{"formula": "Ba2ZnN2", "sg": "#139", "xc": "GGA-PBEsol", "theoretical band gap [eV]": 0.41}
{"formula": "CsK3H4", "sg": "Pm-3m", "xc": "DFT-LDA", "theoretical band gap [eV]": 2.05}
{"formula": "ordered AlAs0.5Sb0.5", "sg": "#115", "case": "under 3 GPa pressure", "xc": "GW (G₀W₀@PBEsol)", "theoretical band gap [eV]": 1.25}
{"formula": "zincblende indium phosphide", "xc": "HSE06@PBE", "theoretical band gap [eV]": 1.33, "expt.": "band gap = 1.35 eV (300 K)"}
{"formula": "layered lithium cobalt oxide", "case": "under 6 GPa pressure", "xc": "GW (G₀W₀@PBEsol)", "theoretical band gap [eV]": 1.95}
{"formula": "MoRuNiAl", "sg": "#99", "case": "lattice parameters set to TaRuNiAl values", "xc": "GGA-PBE", "theoretical band gap [eV]": 0.00}
{"formula": "NaP3", "sg": "#166", "xc": "HSE06@PBE", "theoretical band gap [eV]": 1.26}
{"formula": "GeC (germanium carbide)", "sg": "#166", "case": "+2.4% [0001] uniaxial strain, lateral dimensions fixed", "xc": "HSE06@PBE", "theoretical band gap [eV]": 0.97}
{"formula": "zinc-blende ZnS", "sg": "F-43m", "case": "-1.5% uniaxial strain along [001]", "xc": "GW (G₀W₀@PBE)", "theoretical band gap [eV]": 3.33, "expt.": "unstrained ZnS (sphalerite, F-43m): band gap = 3.6 eV (at Γ)"}
{"formula": "Pt2Si3", "sg": "P-3m1", "xc": "r²SCAN", "theoretical band gap [eV]": 0.00}
{"formula": "hexagonal magnesium diboride", "case": "+1.6% [0001] uniaxial strain, lateral dimensions fixed", "xc": "GGA-PBEsol", "theoretical band gap [eV]": 0.00, "expt.": "unstrained MgB2 (P6/mmm): band gap = 0 eV (a metal, no gap)"}
{"formula": "rock-salt SrS", "sg": "Fm-3m", "xc": "HSE06@PBE", "theoretical band gap [eV]": 3.48, "expt.": "band gap = 4.1 eV"}
{"formula": "ordered Sc0.5Al0.5N", "sg": "#115", "case": "lattice parameters set to GaAlN2 values", "xc": "GW (G₀W₀@PBE)", "theoretical band gap [eV]": 3.05}
{"formula": "rocksalt titanium carbide", "xc": "rVV10", "theoretical band gap [eV]": 0.00}
{"formula": "face-centered cubic lead", "case": "under 1 GPa pressure", "xc": "r2SCAN+rVV10", "theoretical band gap [eV]": 0.00, "expt.": "Pb (Fm-3m) at ambient pressure: band gap = 0 eV (a metal, no gap)"}
{"formula": "Ga3P2As", "sg": "#156", "xc": "PBE0", "theoretical band gap [eV]": 2.73}
{"formula": "ordered Si0.5Ge0.5", "sg": "#187", "case": "under biaxial strain of -2.4% in the (10-10) plane", "xc": "HSE", "theoretical band gap [eV]": 0.64, "expt.": "Si0.5Ge0.5 (alloy, amorphous): optical gap = 1.45 eV (film, hydrogenated a-Si,Ge:H, about 50 at.% Ge, glow discharge, Tauc plot)"}
{"formula": "hexagonal WC", "sg": "P-6m2", "case": "at 7.5 GPa", "xc": "GGA-PBEsol", "theoretical band gap [eV]": 0.00, "expt.": "WC (P-6m2) at ambient pressure: band gap = 0 eV (a metal, no gap)"}
{"formula": "CdZn2Se2Te", "sg": "#156", "xc": "PBE0", "theoretical band gap [eV]": 2.24}
{"formula": "zincblende beryllium selenide", "xc": "GW (G₀W₀@PBE)", "theoretical band gap [eV]": 3.82, "expt.": "band gap = 4.0 eV"}
{"formula": "Li2CN2 (lithium cyanamide)", "sg": "#139", "case": "uniaxial [001] strain of +1%", "xc": "GW (G₀W₀@PBEsol)", "theoretical band gap [eV]": 5.95}
{"formula": "InPd2Sb", "sg": "P-6m2", "xc": "GGA-PBEsol", "theoretical band gap [eV]": 0.00}
{"formula": "TiTa2Al", "sg": "P4/mmm", "xc": "r²SCAN", "theoretical band gap [eV]": 0.00}
{"formula": "YGaN2", "sg": "#115", "case": "under biaxial strain of -0.75% in the (110) plane", "xc": "GGA-PBEsol", "theoretical band gap [eV]": 0.38}